SnNiFe2 (space group F-43m) by r²SCAN -> enthalpy of formation 0.00 eV per atom
Li2MgBr4 (space group Cmmm), +1.5% shear strain between [100] and [001] by rVV10 -> lowest optical-branch frequency at the BZ center (negative for an imaginary mode) 68.34 cm^-1
ordered Sc0.375In0.375Al0.25N (space group P2/m), -3% [010] uniaxial strain, lateral dimensions fixed by HSE06 -> calculated band gap E_g 3.10 eV
SnNiGe (space group F-43m) by HSE06 -> calculated band gap E_g 0.00 eV
VHfI6 (space group C2/m), +1.5% (0001) biaxial strain by rVV10 -> average volume per atom 37.9 Å3/atom
PdBaO3 (space group C2/m) by r²SCAN -> average volume per atom 14.9 Å3/atom
Ba2PI (space group R3m) by PET-OMAD-S (machine-learned potential) -> Voigt–Reuss–Hill shear modulus 11.75 GPa, Young's modulus (Voigt–Reuss–Hill average) 30.31 GPa, elastic modulus C11 39.10 GPa, elastic modulus C12 15.62 GPa, elastic modulus C13 15.83 GPa, elastic modulus C33 43.77 GPa
ScAlN2 (space group R-3m), -1.6% uniaxial strain along [11-20] by r²SCAN -> strain energy 3.451 meV per atom, uniaxial stress (tension positive) -6.918 GPa
PbZr3Ba4O12 (space group Im-3m), +1.6% [111] uniaxial strain, lateral dimensions fixed by PBEsol -> strain energy 2.961 meV per atom, uniaxial stress (tension positive) 3.944 GPa
ordered V2Si0.5Sn0.5C (space group P-6m2) by PBEsol -> DOS within ~0.2 eV of E_F 0.688 states/eV per atom, Voigt–Reuss–Hill shear modulus 104.3 GPa, Young's modulus (Voigt–Reuss–Hill average) 264.4 GPa, elastic modulus C11 304.9 GPa, elastic modulus C12 124.2 GPa, elastic modulus C13 133.2 GPa
Ba4PoTe3 (space group Pm-3m) by r²SCAN+D3(BJ) -> average volume per atom 43.9 Å3/atom
NaLi4NBr2 (space group R-3m) by r²SCAN -> lattice constant a 3.808 Å, length of lattice vector c 31.20 Å, calculated density 2.856 g/cm3, nearest-neighbor distance averaged over all atoms 2.283 Å
AlB5N6 (space group R3) by PET-OMAD-S (machine-learned potential) -> average volume per atom 6.6 Å3/atom
Zn2Cd2BeSe5 (space group Imm2) by PET-MAD-S 1.6 (machine-learned potential) (remark: without LO-TO splitting) -> ω_max(Γ) 484 cm^-1
Mg2SrTeO6 (space group R-3), under an applied pressure of 5 GPa by r²SCAN+D4 -> average volume per atom 12.2 Å3/atom
BaZnOPo (space group P63mc) by r²SCAN (remark: doubtful: two programs disagree under PBEsol) -> average high-frequency dielectric constant 6.536, zero-frequency electronic refractive index (directional average) 2.557
Ba2CaWO6 (space group Fm-3m) by PBEsol -> calculated band gap E_g 2.80 eV [measured: Ba2CaWO6 (I4/m): band gap = 3.6 eV (powder, diffuse reflectance)]
Ga2CoSe4 (space group I-42m), +1.5% (001) biaxial strain by PBEsol -> highest phonon frequency at q = 0 for the cell used in the calculation 268.8 cm^-1, maximum spin magnetic moment on a single atom 2.032 Bohr magnetons, strain energy 2.181 meV per atom, mean in-plane stress σ_∥ (positive = tensile) 0.991 GPa
Zn3PbSe4 (space group P-43m) by r²SCAN+rVV10+SOC -> effective mass of electrons 0.24 m_0
Mo3TiCN3 (space group P3m1) by PBEsol -> average volume per atom 9.8 Å3/atom
NiMn (space group R-3m) by PBEsol+DMFT -> calculated band gap E_g 0.00 eV [measured: NiMn (L1_0, P4/mmm): band gap = 0 eV (a metal, no gap)]
SnCaNa2STe3 (space group Cm), +2% (100) biaxial strain by B3LYP -> calculated band gap E_g 2.11 eV
Cu2LuLaO2Se2 (space group P4mm), -0.8% [100] uniaxial strain by PBEsol -> average volume per atom 16.3 Å3/atom
Si2CN4 (space group Aea2), -1.2% [100] uniaxial strain by HSE06 -> calculated minimum direct band gap 5.844 eV, strain energy 0.899 meV per atom, uniaxial stress (tension positive) -1.804 GPa